First-principles data

HSE06 hybrid DFT run on Ta-Pd compound Ta2Pd3 [Fmmm] finished: theoretical bandgap = 0.00 eV
GAM run on CuAgZnSnS4 [I-4] finished: theoretical bandgap = 0.45 eV; vs lab value: CuAgZnSnS4 (I-4): band gap = 1.57 eV (film, reflectance)
r2SCAN+D3(BJ) run on SrZrO3 (strontium zirconium oxide) [R-3] finished: theoretical bandgap = 5.39 eV
PBEsol+D3 run on BaGeS2 [Pm] finished: theoretical bandgap = 1.00 eV